Computed values

* SrPb3F8 (Pm-3m): DFT (PBEsol) ρ 7.099 g/cm^3, nearest-neighbor distance averaged over all atoms 2.519 Å, unit-cell parameter a 5.862 Å, Pb–neighbour distance averaged over the 8 closest atoms 2.548 Å, Sr–neighbour distance averaged over the 8 closest atoms 2.510 Å
* zinc-blende beryllium selenide (#216), ε_[111] = +1.5%, uniaxial: GFN1-xTB (tight binding) strain energy per atom 2.318 meV/atom, axial stress under uniaxial loading (tensile positive) 2.891 GPa
* body-centered tetragonal indium: DFT (PBEsol) bulk modulus B0 45 GPa; vs measured: bulk modulus = 41.1 GPa (300 K)
* Ba₂SO (#123): PET-OMAD-S (machine-learned potential) (remark: doubtful: the cell and its end members may not have kept one structure) E_mix (ref. BaS and BaO, both Fm-3m) 210.8 meV/atom
* MgGeAs₂ (magnesium germanium arsenide) (#122): r2SCANh theoretical Eg 1.64 eV
* ZnSe (zinc selenide): PBE0@PBE theoretical Eg 3.13 eV; vs measured: band gap = 2.67 eV (cubic, 300 K)
* CsCl-type LiAg, biaxially strained by +2% in the (110) plane: PET-OMat-S (machine-learned potential) strain energy per atom 2.781 meV/atom, ⟨σ∥⟩ (tension positive) 1.334 GPa
* CsRb₃F₄ (#221): DFT (PBEsol) transverse sound velocity vt of the polycrystalline aggregate 1.794 km/s, elastic Debye temperature θD 208.7 K
* omega-phase titanium: AM05 DOS near EF (about ±0.2 eV) 0.968 states/eV per atom, ⟨vF⟩ 2.329 10⁵ m/s, free-carrier plasma energy averaged over all directions 3.257 eV, ab-plane unscreened plasma frequency 3.244 eV, c-axis Drude plasma frequency 3.282 eV, direction-averaged ρλ 13.68 10⁻¹⁶ Ω m²; vs measured: Ti (P63/mmc): plasma energy = 2.52 eV (Drude fit by eye to infrared optical constants)
* LuPd₃ (#221): DFT (PBEsol) free-carrier plasma energy averaged over all directions 4.850 eV, direction-averaged ρλ 12.02 10⁻¹⁶ Ω m²
* KF (potassium fluoride) (#225): DFT-LDA Hill-averaged shear modulus GH 21.21 GPa, Hill-averaged Young's modulus 54.87 GPa, C11 97.86 GPa, C12 17.44 GPa, C44 13.41 GPa; vs measured: shear modulus = 17 GPa (rocksalt), Young's modulus = 41 GPa, C11 = 64.9 GPa (single crystal, 300 K), C12 = 14.6 GPa (single crystal, 300 K), C44 = 12.5 GPa (rocksalt)
* tetragonal PbTiO3 (P4mm), -2% biaxial strain in the (001) plane: r2SCAN meta-GGA (remark: doubtful) effective mass of electrons 1.01 m0
* AlNbC₂ (#187): r2SCAN meta-GGA C33 480.3 GPa, C44 78.04 GPa, free-carrier plasma energy averaged over all directions 2.140 eV, ab-plane unscreened plasma frequency 2.137 eV, c-axis Drude plasma frequency 2.146 eV, direction-averaged ρλ 43.27 10⁻¹⁶ Ω m²
* hexagonal La2O2S (P-3m1), +2.4% biaxial strain in the (0001) plane: LAK effective mass of electrons 1.01 m0
* Na₂O (sodium oxide) (#225), ε_[001] = -3%, uniaxial: PET-OMAD-S (machine-learned potential) volume per atom 13.9 A^3/atom; vs measured: unstrained Na2O (Fm-3m): volume = 14.25 Å³/atom (diffraction)
* BaAlGeH (#156): DFT (PBEsol) theoretical smallest direct gap 1.164 eV
* MgZnO₂ (#123), sheared by +1.5% between the [001] and [100] axes: DFT (PBEsol) aggregate compressional wave velocity VP 7.547 km/s, transverse sound velocity vt of the polycrystalline aggregate 4.258 km/s, elastic Debye temperature θD 664.9 K
* AgCuAl2 (P3m1): DFT (PBEsol) volume per atom 15.0 A^3/atom
* CuAl₃ (#65): DFT (PBEsol) DOS near EF (about ±0.2 eV) 0.349 states/eV per atom, ⟨vF⟩ 10.36 10⁵ m/s, Hill-averaged shear modulus GH 43.65 GPa, Hill-averaged Young's modulus 114.3 GPa, Voigt-Reuss-Hill Poisson ratio ν_VRH 0.310, aggregate compressional wave velocity VP 6.239 km/s
* HfPtSi (F-43m): DFT (PBEsol) effective mass of electrons 1.04 m0
* NaLi₂P (#225): WC hole effective mass mh* harmonically averaged over directions 0.363 m0
* Au₂S (gold(I) sulfide) (#224), biaxially strained by -1% in the (001) plane: MACE-MPA-0 (machine-learned potential) volume per atom 25.1 A^3/atom; vs measured: unstrained Au2S (Pn-3m): volume = 21.09 Å³/atom (diffraction)
* GaAl₂PAs₂ (#8): PET-OMAD-S (machine-learned potential) (remark: without LO-TO splitting) highest optical phonon frequency at Γ 410 cm^-1
* Pt (Fm-3m): r2SCAN meta-GGA DOS near EF (about ±0.2 eV) 1.738 states/eV per atom, ⟨vF⟩ 4.386 10⁵ m/s, Hill-averaged shear modulus GH 51.76 GPa, Hill-averaged Young's modulus 146.0 GPa, C11 331.1 GPa, C12 243.2 GPa; vs measured: shear modulus = 64 GPa (approximate, sample dependent), Young's modulus = 168 GPa (fcc), C11 = 346.7 GPa (fcc, 298 K), C12 = 250.7 GPa (cubic, single crystal)
* rutile-type silica: PET-OMAD-S (machine-learned potential) bulk modulus B0 281 GPa; vs measured: bulk modulus = 314 GPa (stishovite, isothermal)
* cassiterite (tin dioxide): DFT (PBE) volume per atom 12.5 A^3/atom; vs measured: volume = 11.91 Å³/atom (diffraction)
* CrB-type NbB (Cmcm), +1% uniaxial strain along [010]: DFT (PBE) DOS near EF (about ±0.2 eV) 0.244 states/eV per atom, ⟨vF⟩ 5.873 10⁵ m/s, strain energy per atom 1.582 meV/atom, axial stress under uniaxial loading (tensile positive) 4.306 GPa
* KLiTe (#129), external pressure of 1 GPa: mBJ+SOC theoretical Eg 3.93 eV
* SiSn (#166): DFT (PBEsol) transverse sound velocity vt of the polycrystalline aggregate 2.117 km/s, elastic Debye temperature θD 236.5 K
* MgCd₃Te₄ (#215): PBE+D3 hole effective mass mh* harmonically averaged over directions 0.232 m0
* Hf₂NbC₂N (#156): DFT (PBEsol) ρ 11.64 g/cm^3, nearest-neighbor distance averaged over all atoms 2.242 Å, unit-cell parameter a 3.207 Å, unit cell dimension c 7.816 Å, mean distance between the niobium site and the 6 closest atoms 2.240 Å
* KScO₂ (#166): PET-MAD-S 1.6 (machine-learned potential) volume per atom 13.7 A^3/atom